Crystal, Symmetry, Case, Theory, Remark, Highest-frequency Γ mode without LO–TO splitting [cm^-1], experiment
AgO2Sc, R-3m, on the lattice of KScO2, PET-OMat-S (machine-learned potential), without LO-TO splitting, 470, -
L10 CuNi, -, +1% uniaxial strain along [100], MEAM (force field), without LO-TO splitting, 276, -
Co2Ni3Si10, I4/mmm, -, PBEsol, without LO-TO splitting, 429, -
Ti2N2IBr, Pmm2, -, SevenNet-0+D3(BJ) (machine-learned potential), without LO-TO splitting, 499, -
Ag2AlLi, P4/mmm, "+1.5% biaxial strain in the (001) plane, other dimensions held", PBE, without LO-TO splitting, 341, -
GaIn3Se4, P3m1, -, MACE-MPA-0+D3(BJ) (machine-learned potential), without LO-TO splitting, 252, -
CoCuNi, I4mm, -, EAM (force field), without LO-TO splitting, 270, -
C2Ca-II, C2/c, -, PBEsol, without LO-TO splitting, 1892, "highest zone-centre phonon 1874 cm⁻¹ (powder, Raman)"
O6PtSSr2, I4/m, -, MACE-MPA-0 (machine-learned potential), without LO-TO splitting, 633, -
N2SnZn, P2_1/c, -, SevenNet-l3i5 (machine-learned potential), without LO-TO splitting, 628, -
GeN8PbSi4, Pm, -, PET-MAD-S 1.6 (machine-learned potential), without LO-TO splitting, 1021, -
Al2CuRh, P4/mmm, -2% biaxial strain in the (001) plane, PBEsol, without LO-TO splitting, 365, -
Bi2Sb2SnTe7, P-3m1, -, PBE+D3(BJ), without LO-TO splitting, 164, -
C3Si2Ti, P3m1, -, PET-OMat-S (machine-learned potential), without LO-TO splitting, 795, -
Al4PbSi, R3m, -, MACE-MPA-0 (machine-learned potential), doubtful: it relaxed to a cell whose proportions differ from the given one's by over 8%; without LO-TO splitting, 273, -
S2W, -, freestanding sheet, PBE, without LO-TO splitting, 427, -
Ge2Si2TaV, C2, -, SevenNet-0 (machine-learned potential), without LO-TO splitting, 322, -
Ag2CuAl2, R3m, -, EAM (force field), without LO-TO splitting, 284, -
O3-NaO2Sc, -, "+2.4% uniaxial strain along [0001], other dimensions held", PET-MAD-S 1.6+D3(BJ) (machine-learned potential), without LO-TO splitting, 529, -
ZrSi5Ge6, P3m1, -, PET-MAD-S 1.6 (machine-learned potential), without LO-TO splitting, 405, -
BiS3Sb, -, freestanding sheet, MACE-MPA-0 (machine-learned potential), without LO-TO splitting, 302, -
BaBi2Mg2, P-3m1, -3% biaxial strain in the (0001) plane, PBE, without LO-TO splitting, 224, -
NNb, I4_1md, -, PET-OMAD-S (machine-learned potential), without LO-TO splitting, 531, -
HfSnO4, R-3m, at 7.5 GPa, PBEsol, without LO-TO splitting, 583, -